First-principles data

[PET-OMAD-S (machine-learned potential)] Cd3ZnTe2Se2 (Cm), P1 order with 50% unlike pairs: bulk elastic modulus = 47 GPa
[r²SCAN-L] FeRh5 (P4/mmm, tetragonal) (remark: not the ground state): magnetic moment per atom = 0.46 μ_B/atom
[HSE06] Co2AlSi (Fm-3m), spins ferromagnetic: density of states within about 0.4 eV of the Fermi energy = 0.199 states/eV per atom, spin polarization near the Fermi level = 26.21 %, G_Hill = 113.5 GPa, E_Hill = 289.2 GPa, C11 = 344.3 GPa, C12 = 147.7 GPa
[PBEsol] Cr2Ir3 (I4/mmm, tetragonal): density of states within about 0.2 eV of the Fermi energy = 0.922 states/eV per atom
[PBEsol+DMFT] CoO4Ti2 (Fd-3m, cubic): calculated energy gap = 0.00 eV
[PBEsol] Ag2AlGaO4 (P2/m, monoclinic): average electron effective mass = 0.41 m0
[EAM (force field)] Ni8Ag (I4/mmm): G_Hill = 64.31 GPa, E_Hill = 168.3 GPa, C11 = 243.2 GPa, C12 = 70.25 GPa, C13 = 123.0 GPa, C33 = 200.6 GPa
[r²SCAN+rVV10] InNbP2O8 (C2/m), at 3 GPa: volume per atom = 13.5 Å3/atom
[HSE06] Be3Cd2Te5 (I-4m2, tetragonal): volume per atom = 27.1 Å3/atom
[HSE06] Cs3HO4S (P-43m, cubic), +2% uniaxial deformation along [111], cell otherwise fixed: average nearest-neighbour interatomic distance = 2.163 Å, shortest bond length from O to its first coordination sphere = 1.477 Å, longest O–neighbour distance in the first coordination sphere = 1.477 Å
[MACE-MPA-0 (machine-learned potential)] C3Ti2V2 (R3m, rhombohedral): G_Hill = 42.29 GPa, E_Hill = 119.3 GPa, C11 = 404.9 GPa, C12 = 131.6 GPa, C13 = 136.5 GPa, C33 = 393.0 GPa
[r²SCAN+D3(BJ)] Cr2S3Se (P3m1, trigonal), (0001) biaxial strain, ε = +0.5%: volume per atom = 17.0 Å3/atom
[HSE06+D3] C22H24S2 (P-1, triclinic), under 1.5 GPa: calculated energy gap = 3.37 eV
[PBEsol] AsGeNiZr (P4/nmm, tetragonal): magnetic moment per atom = 0.04 μ_B/atom
[PET-OMat-S (machine-learned potential)] zirconium monosulfide (P4/nmm, tetragonal): volume per atom = 18.1 Å3/atom [measured: volume = 19.88 Å³/atom (diffraction)]
[r2SCAN] Zn2Ge2PAs3 (P1), P1 order: calculated energy gap = 0.00 eV
[r2SCAN] Cu3Mo4 (Fmmm, orthorhombic), ε_[001] = +1.2%, uniaxial: density of states within about 0.2 eV of the Fermi energy = 0.623 states/eV per atom, E_strain = 0.907 meV/atom, uniaxial stress (tension positive) = 1.690 GPa
[SevenNet-l3i5 (machine-learned potential)] CoNi5Te8 (F-43m, cubic) (remark: without LO-TO splitting): maximum zone-center phonon frequency (no LO-TO splitting) = 220 cm^-1
[rVV10] C14H4S12 (P-1, triclinic): average electron effective mass = 2.46 m0
[r²SCAN-L] RuIrCo (Pmm2): magnetic moment per atom = 0.54 μ_B/atom
[PBEsol] IrNi3Pt4 (I4/mmm, tetragonal) (remark: without LO-TO splitting): maximum zone-center phonon frequency (no LO-TO splitting) = 246 cm^-1
[PET-MAD-S 1.6 (machine-learned potential)] C4MoNb3 (R-3m, rhombohedral): C44 = 173.7 GPa, ν_VRH = 0.301, aggregate compressional wave velocity VP = 7.188 km/s, shear sound speed (polycrystalline) = 3.832 km/s, θD from elastic constants = 571.2 K
[PBEsol] Br2Cl4STl2 (I4/mmm, tetragonal) (remark: without LO-TO splitting): maximum zone-center phonon frequency (no LO-TO splitting) = 335 cm^-1
[MACE-MPA-0 (machine-learned potential)] Cd3SSe4Sn2 (R3m, rhombohedral) (remark: without LO-TO splitting): maximum zone-center phonon frequency (no LO-TO splitting) = 227 cm^-1